Simulation summary

At the optB88-vdW level, antiperovskite Ca3SnO ((111)-plane biaxial strain: +1.5%) shows a volume per atom of 23 Å^3/atom. Measurements on unstrained Ca3SnO (Pm-3m) find a volume of 22.59 Å³/atom (diffraction).
According to optB88-vdW, PdPbF6 [R-3, rhombohedral] has a volume per atom of 15 Å^3/atom.
According to r²SCAN, Hf2ZrAl3 [Cmmm, orthorhombic] has a volume per atom of 19 Å^3/atom.
According to PBEsol, CuBi2VO6 [C2/m, monoclinic] has a volume per atom of 12 Å^3/atom.
According to HSEsol+SOC, BaPdInAl [R3m, rhombohedral] has a volume per atom of 26 Å^3/atom.
According to LDA, In4P2AsSb [P3m1, trigonal] ((0001)-plane biaxial strain: -3%) has a volume per atom of 27 Å^3/atom.
At the rev-vdW-DF2 level, AgLaRu2Ge2 [P4mm, tetragonal] shows a volume per atom of 19 Å^3/atom.
At the HSE06 level, ZrNi2Si2 [I4/mmm, tetragonal] (+0.75% [001] uniaxial strain) shows a volume per atom of 14 Å^3/atom. When unstrained ZrNi2Si2 (I4/mmm) is measured, the volume is 13.61 Å³/atom (diffraction).
At the PET-OMAD-S (machine-learned potential) level, HfSiO4 [I41/amd] (at 15 GPa) shows a volume per atom of 10 Å^3/atom. In experiments on HfSiO4 (I41/amd) at ambient pressure, the volume is 10.73 Å³/atom (diffraction).
According to HSEsol, ZrAu2CuZn2 [C2/m, monoclinic] has a volume per atom of 16 Å^3/atom.
At the PBEsol level, Ti2O [Cmcm, orthorhombic] shows a volume per atom of 12 Å^3/atom.
At the revM06 level, MgZnTe2 [R3m] shows a volume per atom of 31 Å^3/atom.
At the PBEsol level, In3AsSb2 [Pmm2] shows a volume per atom of 32 Å^3/atom.
According to HISS, WAu5 [P2/m] (remark: doubtful: the cells may be in different spin or electronic states, so their differences needn't come from the stated change) has a volume per atom of 17 Å^3/atom.
At the PET-OMat-S (machine-learned potential) level, Mo2Ru3Ag2Rh [Amm2, orthorhombic] shows a volume per atom of 15 Å^3/atom.
At the PET-MAD-S 1.6 (machine-learned potential) level, In5P4Sb [Imm2, orthorhombic] shows a volume per atom of 27 Å^3/atom.
According to r²SCAN, ScAlO3 [P2_1/m, monoclinic] ((100)-plane biaxial strain: -3%) has a volume per atom of 11 Å^3/atom. Measurements on unstrained ScAlO3 (Pnma) find a volume of 9.30 Å³/atom (293 K, diffraction).
At the PET-OMat-S (machine-learned potential) level, Ge7Si [P-43m, cubic] shows a volume per atom of 23 Å^3/atom.
According to r²SCAN, AlTaO4 [Cmmm, orthorhombic] has a volume per atom of 10 Å^3/atom. In experiments on AlTaO4 (C2/m), the volume is 11.73 Å³/atom (diffraction).
At the PET-MAD-S 1.6+D3(BJ) (machine-learned potential) level, GeSi4C5 [I-4m2] shows a volume per atom of 11 Å^3/atom.
At the r²SCAN level, Ag2AlGaS2Te2 [P1] shows a volume per atom of 26 Å^3/atom.
According to optB88-vdW, NaAlP2Se3S3 [P1] has a volume per atom of 23 Å^3/atom.
At the PBEsol level, Ca4Ir2Pt2C3N [Fmmm, orthorhombic] shows a volume per atom of 17 Å^3/atom.
According to HSE06, HfZrSi [P4/nmm, tetragonal] has a volume per atom of 19 Å^3/atom.